Q: What does DFT (LDA) give for Zr₃N₄ (#12)?
A: The average volume per atom is 13.0 Å^3/atom.
Measurements on Zr3N4 (I-43d) find a volume of 10.94 Å³/atom (diffraction).

Task: estimate the DFT (r2SCAN) result for Ca₄Si₂SeS₇ (#6).
Answer: volumetric mass density 2.653 g/cm³, mean nearest-neighbor separation 2.333 Å, a 6.060 Å, unit-cell edge length b 9.437 Å, length of lattice vector c 6.063 Å and lattice angle β of the conventional cell 110.2 degrees